SCAN gives GeS2 (Ibam) (-2.4% biaxial strain in the (001) plane) a hole effective mass (harmonic mean over directions) of 1.605 m_0. PBE predicts that LaLuAl2O6 (Pmma, No. 51) (-1.2% biaxial strain in the (010) plane) has an average electron effective mass of 0.79 m_0. PBE gives hcp Cu (P6_3/mmc, No. 194) (+2% uniaxial strain along [11-20]) a DOS within ~0.2 eV of EF of 0.331 states/eV per atom, a ⟨vF⟩ of 9.629 10⁵ m/s, a strain energy of 1.647 meV per atom and an axial stress under uniaxial loading (tensile positive) of 2.356 GPa. Experiment gives unstrained BaSnO3 (perovskite, Pm-3m) a band gap of 3.1 eV. PBE0@PBE predicts that cubic perovskite BaSnO3 (on the lattice of PbSnO3) has a calculated bandgap of 3.24 eV. vdW-DF-cx gives TaWRh6 (P4/mmm, No. 123) (on the lattice of TaWCo6) a DOS within ~0.2 eV of EF of 0.420 states/eV per atom. Measurements on Au (Fm-3m) find a shear modulus of 29.27 GPa (single crystal, 0 K, Hill average of measured single-crystal constants), a Young's modulus of 78 GPa (fcc), a C11 of 192.3 GPa (fcc, 298 K) and a C12 of 157 GPa (fcc). LDA predicts that face-centered cubic Au has a DOS within ~0.2 eV of EF of 0.271 states/eV per atom, a ⟨vF⟩ of 13.87 10⁵ m/s, a Voigt–Reuss–Hill shear modulus of 39.35 GPa, an isotropic Young's modulus in the Voigt–Reuss–Hill (VRH) scheme of 111.2 GPa, a C11 of 234.9 GPa and a C12 of 199.7 GPa. vdW-DF-cx gives SnGeSeTe (R3m) (+2% uniaxial strain along [0001]) a strain energy of 1.188 meV per atom and an axial stress under uniaxial loading (tensile positive) of 0.730 GPa. In experiments on CdGa2Se4 (I-4), the volume is 25.28 Å³/atom (diffraction). LDA predicts that defect chalcopyrite CdGa2Se4 has a V/N of 24.6 Å^3/atom. r2SCAN predicts that LiNi3AlO5 (C2/m, No. 12) has a magnetization M of 0.00 μB/atom. PBE predicts that HfS2 (Fd-3m, No. 227) (+1% biaxial strain in the (111) plane) has an average electron effective mass of 0.33 m_0. PBEsol gives pyrochlore Bi2Sn2O7 (+3% biaxial strain in the (001) plane) an average electron effective mass of 0.39 m_0. LDA gives Ge2SbAlTe5 (P3m1, No. 156) a V/N of 26.6 Å^3/atom. SCAN predicts that AsGa3N2Sb2 (Cm) has a DOS within ~0.2 eV of EF of 0.196 states/eV per atom. Experiment gives SnO2 (P42/mnm) a band gap of 3.6 eV (300 K, optical). HSE06@PBE gives SnO2 (P6322) a calculated direct gap Eg,dir of 3.802 eV. When unstrained CuSe (P63/mmc) is measured, the volume is 19.31 Å³/atom (diffraction). PET-MAD-S 1.6 (machine-learned potential) predicts that CuSe (Cmcm, No. 63) (+1.5% uniaxial strain along [001]) has a V/N of 20.0 Å^3/atom. PBEsol gives TaVS2 (R-3m, No. 166) a DOS within ~0.2 eV of EF of 1.087 states/eV per atom, a ⟨vF⟩ of 3.249 10⁵ m/s, a near-EF spin polarization of 0.54 % and a largest local spin magnetic moment μ_spin of 0.286 μ_B. PET-OMat-S (machine-learned potential) predicts that Pd12ZnAl3 (P4/mmm, No. 123) has a V/N of 14.9 Å^3/atom. r2SCAN+rVV10 gives Bi2SbGaTe6 (Cm, No. 8) (+0.75% biaxial strain in the (100) plane) (remark: doubtful) a DOS within ~0.2 eV of EF of 0.090 states/eV per atom. LDA predicts that ordered TiGa0.5Al0.5 (P4/mmm, No. 123) (+0.75% biaxial strain in the (001) plane) has a DOS within ~0.2 eV of EF of 0.761 states/eV per atom, a strain energy of 1.136 meV per atom and an average in-plane stress (tensile positive) of 1.508 GPa. r2SCAN gives ordered Ta0.5Nb0.5N (Pmm2, No. 25) (remark: doubtful: it includes the strain energy of another functional's geometry) a ΔHf of -1.31 eV atom⁻¹. LDA predicts that Pb4Sn3Se7 (R-3m, No. 166) (-2% biaxial strain in the (0001) plane) has a V/N of 26.3 Å^3/atom. r2SCAN gives YSc4Al2N7 (I4mm, No. 107) (-2.4% biaxial strain in the (100) plane) a strain energy of 20.28 meV per atom and an average in-plane stress (tensile positive) of -12.24 GPa. PBE+D3(BJ) predicts that In4TeSeS2 (P3m1) (remark: without LO-TO splitting) has a top zone-centre optical mode of 263 1/cm. PET-OMat-S (machine-learned potential) predicts that PtCo7Ge7Si (Cm, No. 8) (-1% biaxial strain in the (010) plane) has a strain energy of 1.121 meV per atom and an average in-plane stress (tensile positive) of -1.408 GPa.